We ran PBE on Ru₄Pt (#139) and found that its lowest optical phonon at the zone centre (negative if imaginary) is 96.09 cm⁻¹.
We ran PBEsol on Mo₂SbS₂ (#11) and found that its volume is 18.4 Å³ per atom. Experiment gives Mo2SbS2 (P21/m) a volume of 18.68 Å³/atom (diffraction).